Crystal, Symmetry, System, experiment, Method, Remark, Result
YCrO4, I41/a, -, "a = 5, c = 11.259 Å (synchrotron powder XRD)", GGA-PBE, -, a-axis lattice constant 5.040 Å; unit cell dimension c 11.34 Å; D_calc 4.724 g/cm³; average nearest-neighbor distance 1.826 Å; minimum first-shell coordination distance d_min of Y 2.350 Å; maximum first-shell bond length around yttrium 2.417 Å
Sb₂RuFeO₆, C2/m, -, -, GGA-PBE, -, magnetization M 0.50 μ_B/atom
Sb₂STe₂, Cm, at 6 GPa, -, SevenNet-0+D3(BJ) (machine-learned potential), -, volume 25.3 Å3/atom
Ti2IrPdSi4, Pm, -1.5% biaxial strain in the (001) plane, -, GGA-PBE, -, volume 14.7 Å3/atom
CaYPS, P4/mmm, -, -, GGA-PBE, -, DOS near EF (about ±0.2 eV) 0.029 states/eV per atom
RbCSeF₃, P2₁/c, -, -, r²SCAN, -, computed Eg 4.33 eV
Pb₂ZnTe₃, I4̄m2, -, -, GGA-PBEsol, -, computed minimum vertical band gap 0.724 eV
WPI, P6̄m2, -, -, LDA, -, volume 19.6 Å3/atom
ordered YSc₀.₅In₁.₅N₃, C2, "+2.4% uniaxial deformation along [001], cell otherwise fixed", -, HSEsol, -, computed Eg 2.08 eV
Nb₂PtCu, P4/mmm, -, -, GGA-PBE, -, volume 16.2 Å3/atom
rock-salt HfN, Fm3̄m, -, volume 11.53 Å³/atom (diffraction), r²SCAN, -, volume 11.5 Å3/atom
BaSrHfPbO₆, F4̄3m, -, -, SevenNet-l3i5 (machine-learned potential), -, formation enthalpy -2.52 eV atom⁻¹
ordered In₀.₃₇₅Sc₀.₆₂₅N, P3m1, -, -, GGA-PBEsol, -, hole eff. mass (directional harmonic avg.) 0.251 m_e
AgTlTeO₃, Iba2, "[100], [010] shear strain component = +2.25%", -, r²SCAN, -, computed Eg 2.37 eV
ordered Sn₀.₅Ge₀.₅Se₀.₁₂₅Te₀.₈₇₅, Cm, -, -, GGA-PBEsol, doubtful: the gap is so narrow that the bands may be inverted, CBM effective mass 0.25 m_e
FePt₂Mn, Pmmm, -, -, GGA-PBEsol, -, a-axis lattice constant 2.725 Å; unit-cell edge length b 3.664 Å; unit cell dimension c 5.445 Å; D_calc 15.30 g/cm³; average nearest-neighbor distance 2.655 Å; minimum first-shell coordination distance d_min of Pt 2.651 Å
β-quartz GeO₂, -, -, -, r²SCAN+rVV10, -, CBM effective mass 0.40 m_e
GeSi9, R3m, +3% biaxial strain in the (0001) plane, -, GGA-PBEsol, doubtful: the gap is so narrow that the bands may be inverted, hole eff. mass (directional harmonic avg.) 0.212 m_e
ordered W₀.₇₅Mo₀.₂₅S₀.₅Se₁.₅, Pm, -, -, GFN1-xTB (tight binding), -, computed Eg 1.32 eV
ScAu₂CrO₄, P3̄m1, -, -, MACE-MPA-0 (machine-learned potential), -, volume 13.4 Å3/atom
zinc-blende ZnS, F4̄3m, -, "formation enthalpy -205.98 kJ/mol (298 K, more stable of two crystalline forms)", GGA-PBEsol, -, formation enthalpy -0.82 eV atom⁻¹
SnGe3Se2Te2, C2/m, -, -, GGA-PBEsol, -, formation enthalpy -0.20 eV atom⁻¹
V₂O₄Se, C2/m, at 6 GPa, -, GGA-PBEsol, -, volume 16.8 Å3/atom
VMo₃P₄, Pmm2, "+3% uniaxial deformation along [001], cell otherwise fixed", -, LDA, -, DOS near EF (about ±0.2 eV) 0.585 states/eV per atom